Within DFT-LDA, SnGeSSe (Pmc2₁) (+1.5% uniaxial strain along [001], other dimensions held) is found to have a computed min. direct gap of 0.984 eV.

ordered AlP₀.₂₅As₀.₇₅ (P-43m) (+1% uniaxial strain along [001]) was studied in PBEsol+SOC, where its computed min. direct gap equals 1.101 eV.

In₄TeSe₂S (P3m1) was studied in HSE06@PBE, where its computed min. direct gap equals 0.773 eV.

Within PBE0@PBE, ordered In₀.₇₅Ga₀.₂₅P (P-43m) (-3% uniaxial strain along [110]) is found to have a computed min. direct gap of 1.842 eV. In the lab, In0.75Ga0.25P (P63mc) shows a band gap of 1.6 eV (nanostructure, 10 K, photoluminescence assigned to band-to-band emission).